FeBi [Cmcm] by GGA-PBEsol (remark: not the ground state) → net magnetization 0.00 Bohr magnetons per atom
cubic tricesium hexafluoroaluminate [Fm-3m] by GGA-PBEsol → electron effective mass m* 0.43 m_0
GaAlN2 [P3m1], P3m1 configuration, 12% heteroatomic pairs by r²SCAN (remark: doubtful: it includes the strain energy of another functional's geometry) → E_form -1.10 eV per atom
rock-salt yttrium arsenide [Fm-3m] by GGA-PBEsol → density ρ 5.730 g/cm³, mean nearest-neighbor separation 2.874 Å, a 5.748 Å, mean As-site bond distance (CN = 6) 2.874 Å; vs lab value: density = 5.59 g/cm³ (298 K), a = 5.786 Å (NaCl type)
SnSiO4 [Cmmm], same cell size and shape as GeSiO4 by GGA-PBE → computed bandgap energy 3.27 eV
La2ScFeO6 [R-3] by GGA-PBEsol (remark: doubtful) → average volume per atom 11.8 A^3/atom
AgYO2 [P6_3/mmc] by GGA-PBEsol → static dielectric constant ε_0 10.6
Pb3Ge2 [R-3m] by rev-vdW-DF2 → density of states N(E) averaged over approximately E_F ± 0.2 eV 0.523 states/eV per atom
Al4PAs3 [Pmm2] by HSE06@PBE → computed minimum direct energy gap 2.083 eV
cubic STO, -1.6% equibiaxial strain in (001) by GW (G0W0 from PBE) → computed bandgap energy 3.21 eV; vs lab value: unstrained SrTiO3 (Pm-3m): band gap = 3.2 eV (powder, photoelectrochemical photocurrent spectrum)
Cu4SiCO6 [C2], external pressure of 2 GPa by GGA-PBE → computed bandgap energy 1.47 eV
CsH2SbO4 [P2_1], -1.5% equibiaxial strain in (001) by GGA-PBE → distance from Sb to its farthest first-shell neighbor 1.942 Å, (001) out-of-plane strain 1.585 %
MoGeSi [I4mm], +2% equibiaxial strain in (001) by PET-MAD-S 1.6 (machine-learned potential) → E(ε) − E(0) 15.05 meV atom⁻¹, ⟨σ_∥⟩ (tension positive) 8.448 GPa
TaNbN2 [Amm2], ε_[100] = +1%, uniaxial by GGA-PBE → density of states N(E) averaged over approximately E_F ± 0.4 eV 0.181 states/eV per atom, E(ε) − E(0) 1.733 meV atom⁻¹, axial stress under uniaxial loading (tensile positive) 5.558 GPa
bismuth scandate [P4mm] by r2SCAN+rVV10 → computed bandgap energy 1.60 eV
β-quartz germania [P6_222] by MACE-MPA-0 (machine-learned potential) → relative energy vs. the Pccn polymorph 4.63 meV atom⁻¹